Computed values

## Sr2MgWO6 [I4/m]
DFT-HSE06 results
calculated Eg^dir: 4.50 eV
observed: optical gap 3.6 eV (at room temperature, from the onset of optical absorption)

## CuCdSi3As5 [P1]
DFT-HSE06 results
calculated Eg^dir: 1.34 eV
ρ_calc: 4.81 g/cc
energy above the convex hull of competing phases: 17 meV/atom

## NH₄GaF₃ [Fm3̄m]
DFT-HSE06 results
calculated Eg^dir: 5.47 eV

## RbNa₂B₃O₆ [Cc]
DFT-HSE06 results
calculated Eg^dir: 5.73 eV
ρ_calc: 2.67 g/cc

## Cs2CuHCl6 [P42/mnm]
DFT-HSE06 results
calculated Eg^dir: 1.92 eV

## scandium(III) sulfate (Sc₂(SO₄)₃) [R3̄c]
DFT-HSE06 results
calculated Eg^dir: 6.66 eV

## TlIF₄ [Immm]
DFT-HSE06 results
calculated Eg^dir: 3.70 eV

## MgAgAs [F-43m]
DFT-HSE06 results
calculated Eg^dir: 0.14 eV
ρ_calc: 5.50 g/cc
energy above the convex hull of competing phases: 12 meV/atom

## Ra₂YPaO₆ [Fm3̄m]
DFT-HSE06 results
calculated Eg^dir: 5.57 eV

## barium diazide (Ba(N₃)₂) [C2/m]
DFT-HSE06 results
calculated Eg^dir: 4.96 eV

## K₂MgH₂F₂ [I4/mmm]
DFT-HSE06 results
calculated Eg^dir: 6.10 eV

## SrB₂S₄ [R3̄]
DFT-HSE06 results
calculated Eg^dir: 3.94 eV

## TeCl₆ [R3̄]
DFT-HSE06 results
calculated Eg^dir: 2.32 eV

## mercury(II) fluoride (HgF₂) [P4/nmm]
DFT-HSE06 results
calculated Eg^dir: 3.22 eV

## SrGeTeS [Pmn2₁]
DFT-HSE06 results
calculated Eg^dir: 1.31 eV

## TlYS2 [R-3m]
DFT-HSE06 results
calculated Eg^dir: 3.27 eV

## Cs₃Ta₃O₆(BO₃)₂ [P31m]
DFT-HSE06 results
calculated Eg^dir: 4.42 eV

## Ba₂ZnN₂ [I4/mmm]
DFT-HSE06 results
calculated Eg^dir: 1.28 eV

## Sr₂Re₃O₁₂Cl [P1̄]
DFT-HSE06 results
calculated Eg^dir: 4.88 eV

## Ba[BO(OH)2]2 [C2/m]
DFT-HSE06 results
calculated Eg^dir: 6.99 eV

## CaFeAgAs₂ [P2₁/c]
DFT-HSE06 results
calculated Eg^dir: 0.91 eV
ρ_calc: 5.46 g/cc

## ZrSeS₂ [P2₁/m]
HSE06+D3 results
calculated Eg^dir: 1.61 eV
ρ_calc: 4.77 g/cc
energy above the convex hull of competing phases: -8 meV/atom

## Sn₂WO₆ [P3]
DFT-HSE06 results
calculated Eg^dir: 2.07 eV

## CsRb₂I₆Br [Cm]
r²SCAN+rVV10 results
calculated Eg^dir: 1.89 eV

## CsTlO2 [R-3m]
DFT-HSE06 results
calculated Eg^dir: 2.28 eV

## strontium metatantalate (SrTa₂O₆) [P4/mmm]
DFT-HSE06 results
calculated Eg^dir: 4.25 eV
ρ_calc: 7.39 g/cc
energy above the convex hull of competing phases: 22 meV/atom
observed: SrTa2O6 (orthorhombic, Pnma): band gap 4.4 eV

## calcium tin oxide (CaSnO₃) [R3c]
DFT-HSE06 results
calculated Eg^dir: 4.16 eV
calculated band gap with SOC: 3.98 eV
observed: CaSnO3 (Pnma): optical gap 4.44 eV (at an unstated temperature)

## InSnSeBr [P4/nmm]
DFT-HSE06 results
calculated Eg^dir: 1.14 eV

## TlBC4N4 [I-4m2]
DFT-HSE06 results
calculated Eg^dir: 6.59 eV

## NaLi₃TiO₄ [I4/m]
DFT-HSE06 results
calculated Eg^dir: 6.19 eV

## LiSr2CuH6 [Fm-3m]
DFT-HSE06 results
calculated Eg^dir: 1.29 eV

## TlGaNH [P3m1], no spin
HSE06+D3 results
calculated Eg^dir: 1.12 eV
ρ_calc: 7.68 g/cc